DFT results

| compound | space group | case | method | remark | result | measured |
|---|---|---|---|---|---|---|
| Mg4STe3 | Pmm2 | P substituting for S, 1 in 4 | DFT-PBEsol | - | ΔE<sub>sub</sub> 2.99 eV | - |
| Y6SiTe3S2 | C2/m | (100) surface, 10.0 Å film | DFT-PBEsol | - | density of states within about 0.2 eV of the Fermi energy 0.667 states/eV per atom | - |
| Pb<sub>2</sub>CaO<sub>2</sub>Cl<sub>2</sub> | C2/m | two-dimensional (2D) nanosheet, 2 layers | rVV10 | doubtful | harmonic mean of the directional hole effective masses 5.059 m_0 | - |
| WSrO<sub>4</sub> | C2/c | point defect Fe<sub>W</sub>, 1 in 4 | DFT-PBEsol | doubtful: it relaxed to a cell whose proportions differ from the given one's by over 8% | total magnetization of the cell 2 Bohr magnetons; maximum local spin moment 1.235 Bohr magnetons | - |
| BiAsS<sub>3</sub> | Pnma | (001) slab, 19.5 Å film | r2SCAN+rVV10 | - | calculated minimum direct band gap 1.148 eV | - |
| corundum-type In<sub>2</sub>O<sub>3</sub> | R-3c | (0001) slab, 9.7 Å film | DFT-HSE06 | - | mean nearest-neighbor separation 2.073 Å; slab thickness between the outermost nuclei 7.597 Å; minimum interatomic distance 1.979 Å | - |
| trirutile Ta<sub>2</sub>NiO<sub>6</sub> | - | - | rMS-RPBEl | - | maximum local spin moment 1.653 Bohr magnetons | ordered moment = 1.93 μB (tri-rutile, for Ni, 2 K, neutron powder diffraction) |
| Po | Pm-3m | (110) surface, 11.7 Å film | SOGGA | doubtful | density of states within about 0.2 eV of the Fermi energy 0.547 states/eV per atom | - |
| Ir<sub>8</sub>Mo | I4/mmm | (100) slab, 16.3 Å film | DFT-HSE06 | doubtful: it includes the strain energy of another functional's geometry | E<sub>surf</sub> 3.41 J/m^2 | - |
| Zr2Sn3Se10 | C2/m | neutral Zr interstitial, 30-atom cell, from the pure elements | vdW-DF-C09 | doubtful: it includes the strain energy of another functional's geometry | formation energy E<sub>f</sub> -2.77 eV | - |
| AlFeGe | P4/nmm | point defect Hg<sub>Al</sub>, 1 in 8 | DFT-PBEsol | - | a 3.919 Å; cell length c 5.553 Å; average of the 10 shortest interatomic distances from the doping site 2.784 Å; lattice volume change on a per-atom basis 1.750 % | - |
| Al<sub>5</sub>CuRh<sub>4</sub> | P4/mmm | (110) slab, 8.4 Å film | optB88-vdW | - | density of states within about 0.2 eV of the Fermi energy 0.435 states/eV per atom | - |